Computed values

At the PBEsol level, beta-manganese dioxide [P4₂/mnm] (remark: not the ground state) shows a unit cell dimension a of 4.414 Å, a length of lattice vector c of 2.859 Å, a D_calc of 5.184 g/cm^3 and an average nearest-neighbor distance of 1.878 Å. As measured, it has a = 4.404, c = 2.877 Å (diffraction) and a density of 5 g/cm³ (pyrolusite, specific gravity).

According to r2SCAN, Al₂AsP [P4̄m2] has a V/N of 21.6 Å³/atom.